Calculated properties

HSE06 run on Ti3C2N (P-3m1), +2.4% uniaxial strain along [1-100] finished: volume = 9.9 Å³/atom
PET-MAD-S 1.6 (machine-learned potential) run on BaCa3Ge8 (R32) finished: volume = 24.8 Å³/atom
GFN1-xTB (tight binding) run on Ga3P2As (No. 186) finished: volume = 23.0 Å³/atom
GFN1-xTB (tight binding) run on ordered AlP0.4As0.6 (No. 119) finished: volume = 21.5 Å³/atom
HSE06 run on ZrVMo (P3m1) finished: volume = 16.9 Å³/atom
MEAM (force field) run on 4H-carborundum, ε_[11-20] = +1.6%, uniaxial finished: volume = 10.4 Å³/atom [measured: unstrained SiC (27-layer polytype, R3m): volume = 10.34 Å³/atom (diffraction)]
HSE06 run on NbRu5 (No. 189) finished: volume = 13.9 Å³/atom
Stillinger-Weber (force field) run on Cd3Zn4Se7 (No. 146) finished: volume = 24.8 Å³/atom